We ran r²SCAN on α-uranium disilicide and found that its formation energy is -0.42 eV/atom. Measurements on it find a formation enthalpy of -129.7 kJ/mol (tetragonal, 298 K).
When ordered Mg₀.₂₅Zn₀.₇₅Au (space group R3, no. 146) is calculated with r²SCAN, the formation energy is -0.33 eV/atom.
When gallium(III) nitride (space group Pm3̄n, no. 223) is calculated with HSE, the formation energy is -0.41 eV/atom. Experimentally, GaN (P63mc) has a formation enthalpy of -130 kJ/mol, or -0.67 eV per atom (a quantity whose measured values have been debated).
When YCo2Si2 (space group I4/mmm) is calculated with r²SCAN, the formation energy is -0.76 eV/atom.